Zn2CdO3 (Cmc21) | hybrid DFT (HSE06) | mean atomic volume 13.2 Å3/atom
Ca4Pd4ZnAg (C2/m) | DFT (r2SCAN) | mean atomic volume 21.5 Å3/atom
InAl2P3 (Imm2), external pressure of 1 GPa | DFT (r2SCAN) | mean atomic volume 21.8 Å3/atom
FeCo3Ni2Zn2N2 (Fmmm) | PET-OMat-S (machine-learned potential) | mean atomic volume 10.6 Å3/atom
TaMoVCrC2 (P4mm), uniaxial strain ∥ [110]: +1% | DFT (r2SCAN) | mean atomic volume 11.5 Å3/atom
ZrPdAg (I4mm) | AM05 | mean atomic volume 17.5 Å3/atom
Ti3IrPdIn3 (P-6) | PET-MAD-S 1.6 (machine-learned potential) | mean atomic volume 17.9 Å3/atom
Sn3As2Se6 (P-3) | DFT-PBEsol | mean atomic volume 27.3 Å3/atom
InAl3Ga3P4Sb3 (Cm), +3% isotropic strain within the (001) plane | DFT (r2SCAN) | mean atomic volume 25.4 Å3/atom
ordered Mg0.5Cd0.5SiSbAs (C2) | DFT (LDA) | mean atomic volume 26.2 Å3/atom
TiMo3 (Immm) | hybrid DFT (HSE06) | mean atomic volume 15.4 Å3/atom
MnRh2Al3 (P4/mmm) | DFT (r2SCAN) (remark: doubtful) | mean atomic volume 13.4 Å3/atom
Cd2HgSe3 (Cc) | Stillinger-Weber (force field) | mean atomic volume 27.8 Å3/atom
Cu2CdSnSeTe3 (Cm), uniaxial strain ∥ [010]: -3% | HISS | mean atomic volume 28.3 Å3/atom
GeSi5 (P3m1), -2.25% biaxial strain in the (0001) plane | DFT-PBEsol | mean atomic volume 19.7 Å3/atom
La2NiZn (Amm2), +3% isotropic strain within the (001) plane | DFT (r2SCAN) | mean atomic volume 26.1 Å3/atom
Cu3AsSe4 (I-42m) | DFT-PBEsol | mean atomic volume 21.0 Å3/atom
YTi2Mn3 (P4/mmm) | DFT (r2SCAN) (remark: doubtful) | mean atomic volume 17.9 Å3/atom
CaAl2O4 (P21/m), uniaxial strain ∥ [100]: -1.2% | DFT-PBEsol | mean atomic volume 10.2 Å3/atom [expt.: unstrained CaAl2O4 (P21/c): volume 12.73 Å³/atom (diffraction)]
CaSbN (P21/m) | DFT-PBEsol | mean atomic volume 20.1 Å3/atom
CaSiN2 (I-42d) | DFT-PBEsol | mean atomic volume 11.9 Å3/atom [expt.: CaSiN2 (Pbca): volume 12.11 Å³/atom (150 K, diffraction)]
Ta2Zr5 (I4/mmm) | DFT (r2SCAN) | mean atomic volume 21.8 Å3/atom
KRuSe2 (R3m) | DFT-PBEsol | mean atomic volume 22.3 Å3/atom
Fr2MgH4 (I4/mmm) | r²SCAN+SOC | mean atomic volume 20.5 Å3/atom